Computed values

Within HSE06+D3, YSeI (Pmmn, orthorhombic) (-2% biaxial strain parallel to (001)) is found to have a lowest ω_opt(Γ) (< 0 if imaginary) of 40.21 1/cm.

RbIrSe₂ (R3̄m, rhombohedral) was studied in r2SCAN meta-GGA, where its lowest ω_opt(Γ) (< 0 if imaginary) equals 72.03 1/cm, its lattice thermal conductivity (κxx + κyy + κzz)/3 at 300 K equals 6.591 W/(m·K), its in-plane (⊥ c) lattice thermal conductivity at 300 K equals 8.655 W/(m·K) and its orientation-averaged phonon thermal conductivity at 300 K for isotopically pure material equals 6.777 W/(m·K).

Within PET-MAD-S 1.6+D3(BJ) (machine-learned potential), Zn₂Cd₃S₂Te₃ (Imm2, orthorhombic) is found to have a lowest ω_opt(Γ) (< 0 if imaginary) of 35.52 1/cm.

SrHg₂Ge₂ (I4/mmm, tetragonal) (lattice parameters set to SrHg₂In₂ values) was studied in r2SCAN meta-GGA, where its lowest ω_opt(Γ) (< 0 if imaginary) equals -79.91 1/cm.

rhombohedral LAO was studied in r2SCAN meta-GGA, where its lowest ω_opt(Γ) (< 0 if imaginary) equals 31.98 1/cm, its direction-averaged optical dielectric constant equals 4.399, its directionally averaged long-wavelength refractive index equals 2.097 and its signed birefringence (nε − nω) equals -0.012. In experiments on it, the electronic permittivity is 4.51 (perovskite, single crystal, FTIR reflectivity with factorized TO-LO fit) and the refractive index is 2 (single crystal, at 611 nm).

RbScO₂ (I4̄2d, tetragonal) was studied in MACE-MPA-0 (machine-learned potential), where its lowest ω_opt(Γ) (< 0 if imaginary) equals 50.83 1/cm.

ZrSe₂Br₂ (C2/m, monoclinic) was studied in HSE06+D3, where its lowest ω_opt(Γ) (< 0 if imaginary) equals 49.54 1/cm.

In₃Ga₃As₂Bi₄ (Pmm2, orthorhombic) was studied in DFT (PBEsol) (remark: metallic, and in good metals electrons carry most of the heat; the lattice part leaves out scattering by electrons, so may be too high), where its lowest ω_opt(Γ) (< 0 if imaginary) equals 15.75 1/cm, its lattice thermal conductivity (κxx + κyy + κzz)/3 at 300 K equals 1.584 W/(m·K) and its orientation-averaged phonon thermal conductivity at 300 K for isotopically pure material equals 1.587 W/(m·K).

aluminum nitride (AlN) (P4₂/mnm, tetragonal) (pressurized to 6 GPa) was studied in DFT (PBEsol), where its lowest ω_opt(Γ) (< 0 if imaginary) equals 131.9 1/cm, its lattice thermal conductivity (κxx + κyy + κzz)/3 at 300 K equals 229.6 W/(m·K), its in-plane (⊥ c) lattice thermal conductivity at 300 K equals 198.3 W/(m·K), its lattice thermal conductivity κL along c at 300 K equals 292.2 W/(m·K) and its orientation-averaged phonon thermal conductivity at 300 K for isotopically pure material equals 229.8 W/(m·K). Experimentally, AlN (P63mc) at ambient pressure has a thermal conductivity of 260 W/(m K) (ceramic, >99.8% purity). Experimentally, AlN (phase not stated) at ambient pressure has a thermal conductivity of 180 W/(m K) (ceramic, sintered with 8% Y2O3, yttrium aluminate second phase). Experimentally, AlN (wurtzite, P63mc) at ambient pressure has a thermal conductivity of 2.5 W/(cm K), or 250 W/(m K) (single crystal, 300 K).

VTaGe₄ (C2/m, monoclinic) (pressurized to 5 GPa) was studied in PET-MAD-S 1.6 (machine-learned potential), where its lowest ω_opt(Γ) (< 0 if imaginary) equals 133.0 1/cm.

V4IrAu (P4/mmm) was studied in r2SCAN meta-GGA, where its lowest ω_opt(Γ) (< 0 if imaginary) equals 55.19 1/cm.

ZrTiIr₆ (P4/mmm, tetragonal) was studied in DFT (PBEsol), where its lowest ω_opt(Γ) (< 0 if imaginary) equals 121.9 1/cm, its phonon-limited in-plane resistivity ρab at 300 K equals 13.93 μΩ·cm, its c-axis resistivity due to electron-phonon scattering at 300 K equals 12.47 μΩ·cm, its electron-phonon coupling constant λ equals 0.430 and its electron mean free path (EMFP) at 300 K equals 7.871 nm.

Within DFT (PBEsol), MgTi₂O₄ (Fd3̄m, cubic) is found to have a lowest ω_opt(Γ) (< 0 if imaginary) of 168.8 1/cm.

In₃GaAs₃Sb (Pmm2, orthorhombic) was studied in r2SCAN meta-GGA, where its lowest ω_opt(Γ) (< 0 if imaginary) equals 42.52 1/cm.

VTiCN (R3m, rhombohedral) (pressurized to 5 GPa) was studied in DFT (PBEsol), where its lowest ω_opt(Γ) (< 0 if imaginary) equals 207.5 1/cm.

ScMo₅ (C2/m, monoclinic) (pressurized to 12 GPa) was studied in DFT (PBEsol), where its lowest ω_opt(Γ) (< 0 if imaginary) equals 161.8 1/cm.

Within DFT (PBEsol), TiMoN (P4/nmm) (on the lattice of HfMoN) is found to have a lowest ω_opt(Γ) (< 0 if imaginary) of 131.8 1/cm.

Within PET-OMat-S (machine-learned potential), Ta₄CoSi (I422, tetragonal) (-1.6% [110] uniaxial strain) is found to have a lowest ω_opt(Γ) (< 0 if imaginary) of 74.59 1/cm.

Within HSE06 hybrid DFT, MgPb5 (P-62m) is found to have a lowest ω_opt(Γ) (< 0 if imaginary) of 15.51 1/cm.

Hg2Cd3S4Se (R3m) (+3% biaxial strain in the (0001) plane) was studied in r2SCAN meta-GGA, where its lowest ω_opt(Γ) (< 0 if imaginary) equals 20.47 1/cm.

HfZr₂Pd (P4/mmm, tetragonal) was studied in r2SCAN meta-GGA, where its lowest ω_opt(Γ) (< 0 if imaginary) equals 90.57 1/cm.

La₂Ir₂Zn (Immm, orthorhombic) was studied in PET-OMat-S (machine-learned potential), where its lowest ω_opt(Γ) (< 0 if imaginary) equals 71.69 1/cm.

B19 MoIr (-1% [001] uniaxial strain) was studied in MACE-MPA-0 (machine-learned potential), where its lowest ω_opt(Γ) (< 0 if imaginary) equals 104.5 1/cm.

Within DFT (PBEsol), SrGeCl6 (Fm-3m) is found to have a lowest ω_opt(Γ) (< 0 if imaginary) of -51.25 1/cm, a direction-averaged optical dielectric constant of 2.818, a directionally averaged long-wavelength refractive index of 1.679 and a signed birefringence (nε − nω) of 0.000.